When LuAlB2O6 (C2/c) is calculated with r2SCAN, the electronic dielectric permittivity ε<sub>el</sub> (r2SCAN meta-GGA) is 3.38.
We ran r2SCAN on Ba<sub>2</sub>IN (R-3m) and found that its electronic dielectric permittivity ε<sub>el</sub> (r2SCAN meta-GGA) is 5.43.
We ran r2SCAN on matlockite-type strontium fluorochloride and found that its electronic dielectric permittivity ε<sub>el</sub> (r2SCAN meta-GGA) is 2.76. When SrClF (P4/nmm) is measured, the electronic permittivity is 2.645 (along c).
We ran r2SCAN on Ga<sub>4</sub>Hg<sub>3</sub>Se<sub>9</sub> (C2) and found that its electronic dielectric permittivity ε<sub>el</sub> (r2SCAN meta-GGA) is 8.03.
When Na2Cu2SeS (P-6m2) is calculated with r2SCAN, the electronic dielectric permittivity ε<sub>el</sub> (r2SCAN meta-GGA) is 7.08.
We ran r2SCAN on Ba3CaTa2O9 (P-3m1) and found that its electronic dielectric permittivity ε<sub>el</sub> (r2SCAN meta-GGA) is 4.21.
We ran r2SCAN on barite-type strontium sulfate and found that its electronic dielectric permittivity ε<sub>el</sub> (r2SCAN meta-GGA) is 2.68.
We ran r2SCAN on LiAlTiO4 (Imma) and found that its electronic dielectric permittivity ε<sub>el</sub> (r2SCAN meta-GGA) is 3.93.